Simulation summary

With DFT (PBEsol), we obtain for the (11-20) facet of ZnCdBa2O2S2 [P3m1, no. 156] (6.1 Å slab) a calculated minimum direct energy gap of 2.241 eV.
With HSE06 hybrid DFT, we obtain for the (010) facet of Mg2SrO3 [Immm, no. 71] (8.3 Å slab) a calculated minimum direct energy gap of 4.004 eV.
Calculations on a thin film exposing the (100) face of Rb2PBr5 (thickness: approx. 12 Å, indexing: ordered cell, substitution: I for outermost Br) with HSE12s yield a calculated minimum direct energy gap of 2.889 eV.
Calculations on WCaO4 [P2/c, no. 13] with HSE06 hybrid DFT yield a calculated minimum direct energy gap of 5.297 eV.
Calculations on the (101) facet of ZnCu2Cl4 [I-42m, no. 121] (9.5 Å slab) with DFT (PBEsol) yield a calculated minimum direct energy gap of 1.910 eV.
Calculations on the (010) facet of WBa3O6 [C2/m, no. 12] (6.1 Å slab) with HSE12 yield a calculated minimum direct energy gap of 3.953 eV.
With DFT (PBEsol), we obtain for the (100) facet of GaAg2BS4 [I-4, no. 82] (11.0 Å slab) a calculated minimum direct energy gap of 1.046 eV.
Calculations on the (11-20) facet of ScRbTe2 [R-3m, no. 166] (8.5 Å slab) with HISS yield a calculated minimum direct energy gap of 2.457 eV.
Calculations on a two-dimensional crystal of BSe [R3m, no. 160] (2-layer) with HSE06+D3 yield a calculated minimum direct energy gap of 4.001 eV.
Calculations on the (100) surface of BaCrO4 [Cmcm] (7.7 Å film) with HSE06 hybrid DFT yield a calculated minimum direct energy gap of 4.423 eV. In experiments on bulk BaCrO4 (Pnma), the band gap is 2.63 eV.
With HSE06 hybrid DFT, we obtain for the (100) facet of Al2InP2As [I-4m2, no. 119] (8.0 Å slab) a calculated minimum direct energy gap of 2.431 eV.
With DFT-LDA, we obtain for the (100) facet of Cd2OSe [Cmc21, no. 36] (5.6 Å slab) a calculated minimum direct energy gap of 0.823 eV.
Calculations on the (100) facet of Cd4MgS3Te2 [I-4m2, no. 119] (8.6 Å slab) with HSE06 hybrid DFT yield a calculated minimum direct energy gap of 2.100 eV.
With TASK, we obtain for tolovkite (IrSbS) [P213] a calculated minimum direct energy gap of 2.110 eV.
Calculations on ZrKSe2F [P21/m, no. 11] with HSE06 hybrid DFT yield a calculated minimum direct energy gap of 1.905 eV.
With r2SCAN meta-GGA, we obtain for CaK2Br4 [C2/m, no. 12] a calculated minimum direct energy gap of 4.982 eV.
Calculations on the (10-10) facet of In3P2As [P63mc, no. 186] (3.6 Å slab) with HSEsol yield a calculated minimum direct energy gap of 2.277 eV.
Calculations on the (11-20) surface of MgY2GeO6 [R-3] (8.1 Å film) with HSE06 hybrid DFT yield a calculated minimum direct energy gap of 4.999 eV.
With HISS, we obtain for Tl5LaS4 [C2/m, no. 12] a calculated minimum direct energy gap of 2.267 eV and a hole eff. mass (directional harmonic avg.) of 0.427 m_e.
With SCAN+rVV10, we obtain for Bi2SeO6 [Ccce, no. 68] a calculated minimum direct energy gap of 2.617 eV.
With SG4, we obtain for cubic CaF2 a calculated minimum direct energy gap of 7.496 eV. In the lab, it shows a smallest direct gap of 12.1 eV (far-UV reflectance).
Calculations on Fe3Ti2Sb2 [R3m, no. 160] with HSE06 hybrid DFT yield a calculated minimum direct energy gap of 1.784 eV.
With N12, we obtain for the (001) facet of wolframite-type VInO4 [P2/c, no. 13] (4.9 Å slab) a calculated minimum direct energy gap of 2.533 eV.
Calculations on Cd4MgTe5 [R3m, no. 160] with HSE06 hybrid DFT yield a calculated minimum direct energy gap of 1.718 eV.
With HISS+SOC, we obtain for SnBa2Te3 [P-3m1, no. 164] a calculated minimum direct energy gap of 1.913 eV.
Calculations on a thin film exposing the (11-20) face of ZnBaGe (ca. 9 Å thick, outermost barium exchanged for calcium) with r2SCAN-L yield a calculated minimum direct energy gap of 0.151 eV.
Calculations on ZnCdGe2O6 [C2/c, no. 15] with HSE06 hybrid DFT yield a calculated minimum direct energy gap of 4.102 eV.
With DFT (PBEsol), we obtain for the (11-20) facet of SnPbTe2 [R-3m, no. 166] (9.0 Å slab) a calculated minimum direct energy gap of 0.609 eV.
Calculations on the (001) facet of Cu2LiKCl4 [I222, no. 23] (12.0 Å slab) with HISS yield a calculated minimum direct energy gap of 4.599 eV.
Calculations on HfO2 [C2/m, no. 12] with OFR2 yield a calculated minimum direct energy gap of 4.979 eV. Experiment gives HfO2 (phase not stated) a smallest direct gap of 5.9 eV.
Calculations on the (100) facet of Zn2MgSe3 [I-4m2, no. 119] (4.0 Å slab) with HSE03 yield a calculated minimum direct energy gap of 3.349 eV.
With HSE06 hybrid DFT, we obtain for the (110) facet of Bi2SnZn [I-42d, no. 122] (9.1 Å slab) a calculated minimum direct energy gap of 0.645 eV.